Crystal & Symmetry & System & Functional & Remark & Result & lab value \\
\hline
B2 CoAl & Pm-3m & (001) plane strained biaxially by -1.5%, remaining dimensions unchanged & GGA-PBEsol & - & resistivity from phonons at 300 K (in the basal plane) 3.609 μΩ cm; resistivity from phonons at 300 K (along c) 3.450 μΩ cm; electron-phonon coupling constant λ 0.062; electrons' mean free path at 300 K 67.57 nm & unstrained CoAl (Pm-3m): resistivity = 16.6 μΩ cm \\
Nb2CSn MAX phase & P63/mmc & - & GGA-PBEsol & - & resistivity from phonons at 300 K (in the basal plane) 12.19 μΩ cm; resistivity from phonons at 300 K (along c) 25.61 μΩ cm; electron-phonon coupling constant λ 0.404; electrons' mean free path at 300 K 7.807 nm & resistivity = 58 μΩ cm (300 K), resistivity = 57.7 μΩ cm (211 MAX phase, 300 K) \\
fcc Ir & Fm-3m & (001)-plane biaxial strain: +1.5% & r²SCAN & - & resistivity from phonons at 300 K (in the basal plane) 5.263 μΩ cm; resistivity from phonons at 300 K (along c) 5.454 μΩ cm; electron-phonon coupling constant λ 0.465; electrons' mean free path at 300 K 7.622 nm & unstrained Ir (Fm-3m): resistivity = 5.3 μΩ cm (293 K); unstrained Ir (fcc, Fm-3m): resistivity = 5.3 μΩ cm (273 K), electron–phonon coupling constant = 0.35 \\
B2 ScRu & Pm-3m & +1% biaxial strain in the (001) plane, other dimensions held & GGA-PBEsol & doubtful: the k-mesh, or the interpolation on it, may be too coarse & resistivity from phonons at 300 K (in the basal plane) 8.431 μΩ cm; resistivity from phonons at 300 K (along c) 8.826 μΩ cm; electron-phonon coupling constant λ 0.442; electrons' mean free path at 300 K 8.729 nm & - \\
hcp Ag & P63/mmc & initially HCP & r²SCAN & - & resistivity from phonons at 300 K (in the basal plane) 1.896 μΩ cm; resistivity from phonons at 300 K (along c) 1.942 μΩ cm; electron-phonon coupling constant λ 0.148; electrons' mean free path at 300 K 45.98 nm & Ag (Fm-3m): resistivity = 1.61 μΩ cm (bulk), resistivity = 1.6 μΩ cm (300 K), electron–phonon coupling constant = 0.1 (empirical, from tunnelling, Tc and specific heat) \\
NiAs-type SnCu & - & +2% strain applied along the [0001] axis & r²SCAN & - & resistivity from phonons at 300 K (in the basal plane) 5.653 μΩ cm; resistivity from phonons at 300 K (along c) 7.439 μΩ cm; electron-phonon coupling constant λ 0.356; electrons' mean free path at 300 K 15.61 nm & - \\
hexagonal PdTe & - & - & r²SCAN & - & resistivity from phonons at 300 K (in the basal plane) 31.99 μΩ cm; resistivity from phonons at 300 K (along c) 20.95 μΩ cm; electron-phonon coupling constant λ 0.744; electrons' mean free path at 300 K 4.827 nm & resistivity = 61.7 μΩ cm (NiAs-type hexagonal, single crystal, 300 K, four-probe resistivity), electron–phonon coupling constant = 0.7 (polycrystal, by McMillan's formula, McMillan formula from Tc and a Debye temperature of 200 K) \\
ScS & P63/mmc & - & GGA-PBEsol & - & resistivity from phonons at 300 K (in the basal plane) 30.32 μΩ cm; resistivity from phonons at 300 K (along c) 21.45 μΩ cm; electron-phonon coupling constant λ 0.337; electrons' mean free path at 300 K 5.557 nm & ScS (Fm-3m): resistivity = 20 μΩ cm (300 K); ScS (rocksalt, Fm-3m): electron–phonon coupling constant = 0.61 (ceramic, by McMillan's formula, specific heat with McMillan formula) \\
Zr2Ni & I4/mcm & P = 6 GPa & GGA-PBEsol & - & resistivity from phonons at 300 K (in the basal plane) 56.90 μΩ cm; resistivity from phonons at 300 K (along c) 59.74 μΩ cm; electrons' mean free path at 300 K 2.557 nm & - \\
Ti2InN & P63/mmc & - & GGA-PBEsol & - & resistivity from phonons at 300 K (in the basal plane) 32.09 μΩ cm; resistivity from phonons at 300 K (along c) 32.62 μΩ cm; electron-phonon coupling constant λ 0.419; electrons' mean free path at 300 K 7.792 nm & - \\
ε-TiH2 & I4/mmm & at 5 GPa & r²SCAN & - & resistivity from phonons at 300 K (in the basal plane) 19.78 μΩ cm; resistivity from phonons at 300 K (along c) 18.29 μΩ cm; electron-phonon coupling constant λ 0.224; electrons' mean free path at 300 K 9.005 nm & TiH2 (Fm-3m) at ambient pressure: resistivity = 71 μΩ cm (polycrystal, 298 K, AC impedance at 10 Hz) \\
ZrHfC & R3m & - & r²SCAN & - & resistivity from phonons at 300 K (in the basal plane) 25.39 μΩ cm; resistivity from phonons at 300 K (along c) 47.26 μΩ cm; electron-phonon coupling constant λ 0.543; electrons' mean free path at 300 K 5.309 nm & - \\
hexagonal close-packed Li & - & - & GGA-PBEsol & - & resistivity from phonons at 300 K (in the basal plane) 10.27 μΩ cm; resistivity from phonons at 300 K (along c) 9.668 μΩ cm; electron-phonon coupling constant λ 0.375; electrons' mean free path at 300 K 10.39 nm & Li (Im-3m): resistivity = 9.32 μΩ cm (298 K), resistivity = 8.55 μΩ cm (DC); Li (phase not stated): electron–phonon coupling constant = 0.25 (point-contact (transport-like) lambda, free-electron model, point-contact spectroscopy) \\
ZrNbCN & P3m1 & constrained to the VNbCN lattice & GGA-PBEsol & - & resistivity from phonons at 300 K (in the basal plane) 13.73 μΩ cm; resistivity from phonons at 300 K (along c) 8.006 μΩ cm; electron-phonon coupling constant λ 0.261; electrons' mean free path at 300 K 16.20 nm & - \\
γ-MoC & P-6m2 & at 20 GPa & GGA-PBEsol & - & resistivity from phonons at 300 K (in the basal plane) 5.939 μΩ cm; resistivity from phonons at 300 K (along c) 6.842 μΩ cm; electron-phonon coupling constant λ 0.165; electrons' mean free path at 300 K 27.19 nm & MoC (fcc, Fm-3m) at ambient pressure: resistivity = 49 μΩ cm; MoC (phase not stated) at ambient pressure: resistivity = 49 μΩ cm (293 K), electron–phonon coupling constant = 0.67 \\
BaAu2 & P6/mmm & - & GGA-PBEsol & - & resistivity from phonons at 300 K (in the basal plane) 15.75 μΩ cm; resistivity from phonons at 300 K (along c) 31.26 μΩ cm; electron-phonon coupling constant λ 0.305; electrons' mean free path at 300 K 12.63 nm & - \\
TaNb2CN2 & P3m1 & - & r²SCAN & - & resistivity from phonons at 300 K (in the basal plane) 16.39 μΩ cm; resistivity from phonons at 300 K (along c) 95.86 μΩ cm; electron-phonon coupling constant λ 0.308; electrons' mean free path at 300 K 6.980 nm & - \\
TiW2N3 & P-6m2 & - & GGA-PBEsol & - & resistivity from phonons at 300 K (in the basal plane) 29.14 μΩ cm; resistivity from phonons at 300 K (along c) 45.32 μΩ cm; electron-phonon coupling constant λ 0.599; electrons' mean free path at 300 K 4.174 nm & - \\
TaTiAl2 & P4/mmm & periodic 1/1 multilayer & GGA-PBEsol & - & resistivity from phonons at 300 K (in the basal plane) 15.82 μΩ cm; resistivity from phonons at 300 K (along c) 16.89 μΩ cm; electron-phonon coupling constant λ 0.383; electrons' mean free path at 300 K 6.931 nm & - \\
rock-salt TiN & - & -1% strain applied along the [111] axis & GGA-PBEsol & - & resistivity from phonons at 300 K (in the basal plane) 14.02 μΩ cm; resistivity from phonons at 300 K (along c) 13.63 μΩ cm; electron-phonon coupling constant λ 0.665; electrons' mean free path at 300 K 4.431 nm & unstrained TiN (Fm-3m): resistivity = 25 μΩ cm (bulk); unstrained TiN (rock-salt, Fm-3m): resistivity = 25 μΩ cm \\
hcp Mg & P63/mmc & - & r²SCAN & - & resistivity from phonons at 300 K (in the basal plane) 4.394 μΩ cm; resistivity from phonons at 300 K (along c) 3.717 μΩ cm; electron-phonon coupling constant λ 0.230; electrons' mean free path at 300 K 26.92 nm & resistivity = 4.5 μΩ cm (hcp, in the basal plane, 293 K), resistivity = 3.8 μΩ cm (hexagonal, single crystal, along c, 298 K), electron–phonon coupling constant = 0.28 (point-contact (transport-like) lambda, free-electron model, point-contact spectroscopy) \\
α-Hf & - & - & r²SCAN & - & resistivity from phonons at 300 K (in the basal plane) 27.84 μΩ cm; resistivity from phonons at 300 K (along c) 26.44 μΩ cm; electron-phonon coupling constant λ 0.384; electrons' mean free path at 300 K 5.526 nm & resistivity = 32 μΩ cm (hexagonal, single crystal, in the basal plane, 273 K), resistivity = 32.7 μΩ cm (hexagonal, single crystal, along c, 273 K), electron–phonon coupling constant = 0.34 (by McMillan's formula, from Tc and Debye temperature, mu* = 0.13) \\
WMoC & R3m & - & r²SCAN & - & resistivity from phonons at 300 K (in the basal plane) 11.90 μΩ cm; resistivity from phonons at 300 K (along c) 18.20 μΩ cm; electron-phonon coupling constant λ 0.489; electrons' mean free path at 300 K 6.554 nm & - \\
Ta & Im-3m & (001)-plane biaxial strain: +1% & r²SCAN & - & resistivity from phonons at 300 K (in the basal plane) 15.38 μΩ cm; resistivity from phonons at 300 K (along c) 14.72 μΩ cm; electron-phonon coupling constant λ 1.048; electrons' mean free path at 300 K 3.233 nm & unstrained Ta (Im-3m): resistivity = 13.5 μΩ cm (bulk), resistivity = 13.1 μΩ cm (polycrystal, 293 K, handbook value), electron–phonon coupling constant = 0.78 (inversion of superconducting tunnelling spectra) \\